How well do first-principles methods describe IrTe2 (C2/m)?

Resistivity at 300 K
- calculated, PBEsol+SOC: 31 μΩ cm
- calculated, r2SCAN meta-GGA: 30 μΩ cm
- expt.: 120 μΩ cm (polycrystal, 300 K, PPMS resistivity)

Debye temperature
- calculated, r2SCAN meta-GGA: 261 K
- expt.: 240 K (polycrystal, calorimetric, low-temperature specific heat)

Band gap
- calculated, DFT (PBE): 0.00 eV
- calculated, DFT-LDA: 0.00 eV
- calculated, WC: 0.00 eV
- calculated, LDA (VWN): 0.00 eV
- calculated, AM05: 0.00 eV
- calculated, optB88-vdW: 0.00 eV
- calculated, r2SCAN meta-GGA: 0.00 eV
- calculated, PBE+D3(BJ): 0.00 eV
- calculated, rSCAN: 0.00 eV
- calculated, PW91: 0.00 eV
- calculated, TPSS: 0.00 eV
- calculated, r2SCAN+rVV10: 0.00 eV
- calculated, RPBE: 0.00 eV
- calculated, DFT (PBEsol): 0.00 eV
- expt.: 0 eV (a metal, no gap)